DFT results

Ba2HgB2O6 (space group R-3m), at 5 GPa | PBE0@PBE | calculated minimum vertical band gap 4.178 eV
trigonal Ga8Te3Se3S2 (space group P3m1) | HSE06@PBE | calculated minimum vertical band gap 0.714 eV
cubic ordered Ga0.25Al0.75N (space group P-43m), -0.8% biaxial strain parallel to (001) | HSE06@PBE | calculated minimum vertical band gap 4.643 eV [experiment: Ga0.25Al0.75N (alloy, wurtzite, P63mc): band gap 5.25 eV (film, 300 K, deep-UV photoluminescence)]
rhombohedral yttrium monoaluminate (space group R-3c), uniaxial strain ε = -3.6% along [0001] | HSE06@PBE | calculated minimum vertical band gap 6.809 eV
trigonal InAlPSb (space group P3m1) | DFT-HSE06 | calculated minimum vertical band gap 0.785 eV
A-type yttrium(III) oxide (space group P-3m1) | HSE06@PBE | calculated minimum vertical band gap 6.078 eV [experiment: Y2O3 (cubic, Ia-3): band gap 5.6 eV]
monoclinic calcium metavanadate (space group C2/m), P = 6 GPa | HSEsol | calculated minimum vertical band gap 4.018 eV
monoclinic CdSnGe2O7 (space group C2), -0.8% biaxial strain parallel to (001) | DFT (LDA) | calculated minimum vertical band gap 1.937 eV
tetragonal strontium aluminum tantalate (space group P4/mmm) | HSE06@PBE | calculated minimum vertical band gap 3.564 eV
tetragonal SrPbTi2O6 (space group P4/mmm), uniaxial strain ε = -3% along [001] | DFT-PBEsol | calculated minimum vertical band gap 1.960 eV
CrO3 (space group Ama2), +0.75% uniaxial strain along [001] | DFT (LDA) | calculated minimum vertical band gap 1.867 eV [experiment: unstrained CrO3 (Ama2): optical gap 2.0 eV (crystalline)]
tetragonal SrFCl (space group P4/nmm), constrained to the BaFCl lattice | DFT-r2SCAN | calculated minimum vertical band gap 5.683 eV
orthorhombic CsRb5Au2Ge8 (space group Pmm2), -0.8% biaxial strain parallel to (001) | DFT-PBEsol | calculated minimum vertical band gap 0.974 eV
GeSi2N4 (space group P21/m), +1.6% biaxial strain in the (001) plane, other dimensions held | DFT (LDA) | calculated minimum vertical band gap 3.426 eV
beta-TaNO, uniaxial strain ε = +3% along [100] | HSE06@PBE | calculated minimum vertical band gap 3.622 eV [experiment: unstrained TaNO (P21/c): smallest direct gap 2.67 eV (powder, optical)]
In2Al3P2As3 (space group R3m) | DFT-HSE06 | calculated minimum vertical band gap 1.767 eV
PbFCl-type CaFCl | DFT-PBE | calculated minimum vertical band gap 5.677 eV
rhombohedral Ba2SrWO6 (space group R-3) | DFT-PBEsol | calculated minimum vertical band gap 3.026 eV
orthorhombic YInAlN3 (space group Imm2) | LAK | calculated minimum vertical band gap 1.966 eV
monoclinic BiSbSe3 (space group Cc), +2% (100) biaxial strain, out-of-plane dimension fixed | DFT-PBE | calculated minimum vertical band gap 0.996 eV
rhombohedral SrZrN2 (space group R-3m) | DFT (LDA) | calculated minimum vertical band gap 0.700 eV
orthorhombic Li4ZrS3O (space group Cmc2_1), uniaxial strain ε = +0.8% along [100] | DFT-r2SCAN | calculated minimum vertical band gap 2.991 eV
rocksalt potassium iodide, uniaxial strain ε = -1.5% along [110] | GW (G₀W₀@LDA) | calculated minimum vertical band gap 6.020 eV [experiment: unstrained KI (rocksalt, Fm-3m): band gap 6.0 eV]
trigonal Ca2AsF (space group P-3m1) | HSE06@PBE | calculated minimum vertical band gap 0.608 eV
monoclinic HfPtS4 (space group P2/m), +1.6% (001) biaxial strain, out-of-plane dimension fixed | DFT-PBEsol | calculated minimum vertical band gap 0.880 eV
yttrium hafnate pyrochlore, -3% biaxial strain parallel to (001) | HSE06@PBE | calculated minimum vertical band gap 4.631 eV
BiSbSe2Te, freestanding sheet | PW91 | calculated minimum vertical band gap 1.187 eV
trigonal ordered GaSe0.25S0.75 (space group P3m1) | PBE+D3(BJ) | calculated minimum vertical band gap 1.337 eV
greenockite (cadmium(II) sulfide), uniaxial strain ε = +1% along [11-20] | PBE+D3(BJ) | calculated minimum vertical band gap 1.133 eV [experiment: unstrained CdS (wurtzite, P63mc): band gap 2.42 eV (at Γ)]
rhombohedral KLaO2 (space group R-3m), +2.4% biaxial strain parallel to (10-10) | TASK | calculated minimum vertical band gap 5.287 eV
tetragonal MgSnS2 (space group P4mm) | HSE06@PBE | calculated minimum vertical band gap 2.127 eV
ScSi2NbO8 (space group I-4m2), -3.6% biaxial strain in the (110) plane | DFT-HSE06 | calculated minimum vertical band gap 4.680 eV